{"formula": "BaSrO8", "sg": "C2", "xc": "HSE", "volume per atom [A^3/atom]": 13.4}
{"formula": "GaP (gallium phosphide)", "sg": "P63/mmc", "xc": "GFN1-xTB (tight binding)", "volume per atom [A^3/atom]": 18.9, "lab value": "GaP (F-43m): volume 20.24 Å³/atom (diffraction)"}